Simulation summary

compound	space group	system	method	remark	result	measured
SrMgAg2In2	#164	(0001) in-plane biaxial strain of +1%	r2SCAN+SOC	-	density of states within about 0.2 eV of the Fermi level 0.399 states/eV per atom; mean in-plane stress, positive in tension 1.399 GPa	-
IrNi4	#139	-	HSE	doubtful: it includes the strain energy of another functional's geometry	formation energy 0.02 eV/atom	-
MgSc2ZrO	#123	-	r²SCAN	-	density of states within about 0.2 eV of the Fermi level 0.624 states/eV per atom	-
BaIrGa2	#65	-	BEEF-vdW	doubtful: it includes the strain energy of another functional's geometry	formation energy -0.44 eV/atom	-
V5Re6Si	#65	-	GGA-PBEsol	-	formation energy -0.33 eV/atom	-
Hf3Mn2Ag	#123	-	SevenNet-l3i5 (machine-learned potential)	-	lowest optical phonon at the zone centre (negative if imaginary) 38.30 cm⁻¹	-
Hf3Pb	#223	-	SCAN	-	calculated band gap 0.00 eV	-
LaGa2	#191	+1% [1-100] uniaxial strain	MS2	-	density of states within about 0.2 eV of the Fermi level 0.526 states/eV per atom; mean Fermi velocity 4.835 10⁵ m/s; energy relative to the unstrained cell 1.043 meV/atom; uniaxial stress, positive in tension 1.444 GPa	-
MgCdZnHgTe4	#25	-	PET-OMAD-S (machine-learned potential)	without LO-TO splitting	highest zone-center phonon frequency 269 cm-1	-
Ti2MoSe2Te4	P3m1	-	HSE	doubtful: it includes the strain energy of another functional's geometry	formation energy -0.72 eV/atom	-
Y2Hf2Ir3	#166	-	GGA-PBEsol	-	formation energy -0.87 eV/atom	-
Ti3Cr2C2N3	I4mm	-	vdW-DF2	-	net magnetic moment 0.46 μB/atom	-
wurtzite CdS	#186	-	r²SCAN	-	mean electron effective mass 0.16 m_e	electron mass = 0.21 m_e (wurtzite, 300 K)
Sc3NiZn2	#123	-	PET-OMat-S (machine-learned potential)	-	bulk modulus 80 GPa	-
CoV	#221	-1% [110] uniaxial strain	PBEsol+SOC	-	density of states within about 0.2 eV of the Fermi level 1.093 states/eV per atom; largest spin moment on one atom 1.169 μB; largest orbital moment on one atom, in size 0.036 μB	-
VRuCoGa	#99	-	mBEEF	-	net magnetic moment 0.30 μB/atom	VRuCoGa (alloy, Pm-3m): saturation moment per atom = 0.21 μB (5 K, VSM magnetisation isotherm up to 40 kOe)
C40H42	#2	-	rVV10	-	mean electron effective mass 3.38 m_e	-
In2S	#194	-	r²SCAN	doubtful	density of states within about 0.2 eV of the Fermi level 0.340 states/eV per atom	-
SrRhO6Br	#149	-	HSE	-	calculated smallest direct gap 2.918 eV; hole mass (harmonic mean over directions) 3.060 m_e	-
PbSnCdSe3	#107	-	PBEsol+SOC	doubtful: it includes the strain energy of another functional's geometry	formation energy -0.42 eV/atom	-
cubic double perovskite Ba2YbTaO6	-	-	r²SCAN	-	lattice constant a 8.383 Å; density 8.171 g/cm³; mean distance to the nearest neighbour 2.211 Å	a = 8.39 Å (diffraction)
PbGe2SeTe2	Immm	-	TM	-	calculated band gap 0.47 eV	-
BiTe	#225	-	r²SCAN	-	density of states within about 0.2 eV of the Fermi level 0.779 states/eV per atom; mean Fermi velocity 12.13 10⁵ m/s	-
Cs4InCuAs2	C2/m	-	PET-OMAD-S (machine-learned potential)	-	bulk modulus 17 GPa	-
Al4CO4	Cmc21	+2.25% shear strain between [010] and [100]	r²SCAN	-	mean electron effective mass 0.39 m_e	-
Ir2Rh4Al3Ga3	#47	-	HSE	-	formation energy -1.06 eV/atom	-
Zr3Ga4	#71	-	PET-OMat-S (machine-learned potential)	-	shear modulus (Hill average) 59.17 GPa; Young's modulus (Hill average) 149.5 GPa; Poisson's ratio (Hill average) 0.264; longitudinal speed of sound in a polycrystal 5.170 km/s; transverse speed of sound in a polycrystal 2.929 km/s; elastic Debye temperature 363.4 K	-
SnGe5Se5Te	#156	-	PET-MAD-S 1.6 (machine-learned potential)	without LO-TO splitting	highest zone-center phonon frequency 212 cm-1	-
HfMnCoRh	#216	-	WC	-	net magnetic moment 1.24 μB/atom	-
In2ZnSiO4	#12	(001) in-plane biaxial strain of +1.5%	r²SCAN	-	volume 12.3 Å³/atom	-
Cd2SnSe3S	#8	ordering with Cm symmetry, 50% of pairs unlike	r²SCAN	-	mean electron effective mass 0.14 m_e	-
C6Cl2N2S4	#14	-	r2SCAN+D4	-	mean electron effective mass 1.49 m_e	-